Formula & Space group & System & Functional & Remark & Result & experiment \\
\hline
HoTiSi (holmium titanium silicide) & P4/nmm & - & r2SCAN+DMFT at 600 K with a fixed double counting, paramagnetic & 4f levels left out; 4f moments left out & gap in the paramagnetic DMFT spectral function 0.0 eV; m*/m_DFT from DMFT 1.19; instantaneous on-site magnetic moment m_inst (DMFT) 1.623 μB; DMFT persistent local moment 0.27 μB & - \\
intermetallic ScWTc₂ & Fm3̄m & - & r2SCAN+DMFT at 600 K with a fixed double counting, paramagnetic & - & gap in the paramagnetic DMFT spectral function 0.0 eV; m*/m_DFT from DMFT 1.10; instantaneous on-site magnetic moment m_inst (DMFT) 1.64 μB; DMFT persistent local moment 0.13 μB & - \\
C14 Laves phase Fe₂Ta & - & - & r2SCAN+DMFT at 600 K with a fixed double counting, paramagnetic & - & gap in the paramagnetic DMFT spectral function 0.0 eV; maximum instantaneous local moment along a single axis (DMFT) 1.90 μB; DMFT persistent local moment 0.55 μB & band gap 0 eV (metallic, no gap) \\
Mo₂FeB₂ (molybdenum iron boride) & P4/mbm & j: 0.5, double counting: fixed, bands: pbesol, kelvin: 600 & PBEsol+DMFT at 600 K with J = 0.5 eV and a fixed double counting, paramagnetic & - & gap in the paramagnetic DMFT spectral function 0.0 eV; m*/m_DFT from DMFT 2.47; DMFT Sommerfeld coefficient per mole of formula units 41.9 mJ/(mol K²); largest screened local moment along one axis from paramagnetic DMFT 1.09 μB; maximum instantaneous local moment along a single axis (DMFT) 1.90 μB & - \\
intermetallic Ti₄ZnGa₅ & P4/m & double counting: fixed, bands: r2scan, kelvin: 600 & r2SCAN+DMFT at 600 K with a fixed double counting, paramagnetic & - & gap in the paramagnetic DMFT spectral function 0.0 eV; m*/m_DFT from DMFT 1.19; DMFT Sommerfeld coefficient per mole of formula units 12.0 mJ/(mol K²); DMFT persistent local moment 0.14 μB; instantaneous on-site magnetic moment m_inst (DMFT) 1.599 μB & - \\
intermetallic Y₁₃Co₂ & P1̄ & - & r2SCAN+DMFT at 600 K with a fixed double counting, paramagnetic & - & gap in the paramagnetic DMFT spectral function 0.0 eV; m*/m_DFT from DMFT 1.02; DMFT Sommerfeld coefficient per mole of formula units 56.3 mJ/(mol K²); maximum instantaneous local moment along a single axis (DMFT) 1.36 μB; largest screened local moment along one axis from paramagnetic DMFT 0.09 μB & - \\
Y₁₂Co₆Te (yttrium cobalt telluride) & Im3̄ & - & r2SCAN+DMFT at 600 K with a fixed double counting, paramagnetic & - & gap in the paramagnetic DMFT spectral function 0.0 eV; m*/m_DFT from DMFT 1.15; DMFT Sommerfeld coefficient per mole of formula units 36.0 mJ/(mol K²); maximum instantaneous local moment along a single axis (DMFT) 1.38 μB; largest screened local moment along one axis from paramagnetic DMFT 0.11 μB & - \\
FeSb2 & Pnnm & - & PBEsol+DMFT at 600 K with a fixed double counting, paramagnetic & - & gap in the paramagnetic DMFT spectral function 0.0 eV; m*/m_DFT from DMFT 2.47; DMFT Sommerfeld coefficient per mole of formula units 33.3 mJ/(mol K²); maximum instantaneous local moment along a single axis (DMFT) 1.91 μB; DMFT persistent local moment 1.04 μB & band gap 0.03 eV (marcasite, electrical transport) \\
BaCo₂Ge₂ (barium cobalt germanide) & I4/mmm & double counting: fixed, bands: r2scan, kelvin: 600 & r2SCAN+DMFT at 600 K with a fixed double counting, paramagnetic & - & gap in the paramagnetic DMFT spectral function 0.0 eV; m*/m_DFT from DMFT 1.23; DMFT Sommerfeld coefficient per mole of formula units 4.5 mJ/(mol K²); largest screened local moment along one axis from paramagnetic DMFT 0.08 μB; maximum instantaneous local moment along a single axis (DMFT) 1.39 μB & - \\
Ca₃Ni₇C₂ (calcium nickel carbide) & R3̄m & - & PBEsol+DMFT at 600 K with a fixed double counting, paramagnetic & - & gap in the paramagnetic DMFT spectral function 0.0 eV; m*/m_DFT from DMFT 1.26; DMFT Sommerfeld coefficient per mole of formula units 9.3 mJ/(mol K²); maximum instantaneous local moment along a single axis (DMFT) 1.00 μB; largest screened local moment along one axis from paramagnetic DMFT 0.05 μB & - \\
HfVGe (hafnium vanadium germanide) & I4/mmm & - & PBEsol+DMFT at 600 K with a fixed double counting, paramagnetic & - & gap in the paramagnetic DMFT spectral function 0.0 eV; m*/m_DFT from DMFT 1.23; DMFT Sommerfeld coefficient per mole of formula units 4.9 mJ/(mol K²); instantaneous on-site magnetic moment m_inst (DMFT) 1.869 μB; DMFT persistent local moment 0.23 μB & - \\
Heusler MnCo₂Si & Fm3̄m & double counting: fixed, bands: pbesol, kelvin: 600 & PBEsol+DMFT at 600 K with a fixed double counting, paramagnetic & - & gap in the paramagnetic DMFT spectral function 0.0 eV; DMFT persistent local moment 3.30 μB; maximum instantaneous local moment along a single axis (DMFT) 3.50 μB & MnCo2Si (full-Heusler, Fm-3m): band gap 0 eV (metallic, no gap) \\
inverse Heusler CoMn₂Si & - & - & r2SCAN+DMFT at 600 K with a fixed double counting, paramagnetic & - & gap in the paramagnetic DMFT spectral function 0.0 eV; maximum instantaneous local moment along a single axis (DMFT) 2.98 μB; DMFT persistent local moment 2.61 μB & - \\
L10 FeNi & P4/mmm & - & r2SCAN+DMFT at 600 K with a fixed double counting, paramagnetic & - & gap in the paramagnetic DMFT spectral function 0.0 eV; maximum instantaneous local moment along a single axis (DMFT) 2.47 μB; DMFT persistent local moment 2.00 μB & - \\
HfVSi (hafnium vanadium silicide) & P4/nmm & - & PBEsol+DMFT at 600 K with a fixed double counting, paramagnetic & - & gap in the paramagnetic DMFT spectral function 0.0 eV; m*/m_DFT from DMFT 1.18; DMFT Sommerfeld coefficient per mole of formula units 3.4 mJ/(mol K²); instantaneous on-site magnetic moment m_inst (DMFT) 1.835 μB; DMFT persistent local moment 0.18 μB & - \\
kagome Sn₂Fe₃ & R3̄m & - & r2SCAN+DMFT at 600 K with a fixed double counting, paramagnetic & - & gap in the paramagnetic DMFT spectral function 0.0 eV; maximum instantaneous local moment along a single axis (DMFT) 2.26 μB; largest screened local moment along one axis from paramagnetic DMFT 1.64 μB & - \\